Simulation summary

| Crystal | Space group | Theory | Volume per atom [Å³/atom] | expt. |
|---|---|---|---|---|
| HoNbB4 | P6/mmm, no. 191 | r²SCAN | 10 | - |
| CaNi3Ga2 | P6/mmm | r²SCAN | 15 | - |
| YIr4B4 | P4_2/n, no. 86 | r²SCAN | 13 | - |
| Ca2AlO4 | I4/mmm | r²SCAN+rVV10 | 11 | - |
| Y8CrNi8Bi7 | F-43m, no. 216 | r²SCAN | 22 | - |
| NbGe | Immm, no. 71 | r²SCAN | 18 | - |
| Hf3AuN | Cmcm, no. 63 | r²SCAN | 17 | - |
| half-Heusler LiInSn | - | r²SCAN | 25 | volume 24.80 Å³/atom (diffraction) |
| Bi4MnSi5O18 | Pm, no. 6 | HSE | 14 | - |
| TiNbSbO6 | P-1, no. 2 | r²SCAN | 12 | - |
| orthorhombic polyethylene (CH2) | - | r²SCAN+rVV10 | 7 | - |
| YZrGa | P6_3/mmc, no. 194 | r²SCAN | 23 | - |
| Ag8GaAl7S16 | I-4, no. 82 | r²SCAN | 21 | - |
| PbLaO2Cl | I4mm, no. 107 | r²SCAN+rVV10 | 20 | - |
| TlHoS2 | R-3m | r²SCAN+rVV10 | 25 | - |
| BaPd3Ag2 | P6/mmm | r²SCAN | 20 | - |
| Cu2GeTeSe2 | Imm2 | r²SCAN | 23 | - |
| La12NbSb3O28 | C2/m | r²SCANh | 15 | - |
| KCu3Te2 | C2/m, no. 12 | r²SCANh | 24 | volume 23.66 Å³/atom (diffraction) |
| Cs2AuBr5 | P4/mmm, no. 123 | r²SCAN+rVV10 | 37 | - |
| Rb4AuS | P4/nmm, no. 129 | r²SCAN+rVV10 | 57 | - |
| Cu2ZnSiTe3S | P1 | HSE | 25 | - |
| Y5Bi3 | Pnma, no. 62 | r²SCAN | 30 | volume 28.87 Å³/atom (diffraction) |
| FeNiSi | Pnma, no. 62 | GGA-PBEsol | 11 | - |
| Mg2Pd21P6 | Fm-3m | r²SCAN | 15 | - |
| Sr4AuZn3 | P4/mmm, no. 123 | r²SCAN | 29 | - |
| SrCa7Nb16O32 | Cm | r²SCANh | 13 | - |
| Na3VO4 | I-42m, no. 121 | r²SCAN | 15 | - |
| NiTiTe2 | Pmna, no. 53 | r²SCAN+rVV10 | 23 | - |
| Sr2PbN2 | P42/mbc | r²SCAN | 21 | - |
| Nb2MoO6 | P2_1/c, no. 14 | r²SCAN+rVV10 | 11 | - |
| Zr3SnO8 | Cmmm, no. 65 | r²SCAN | 13 | - |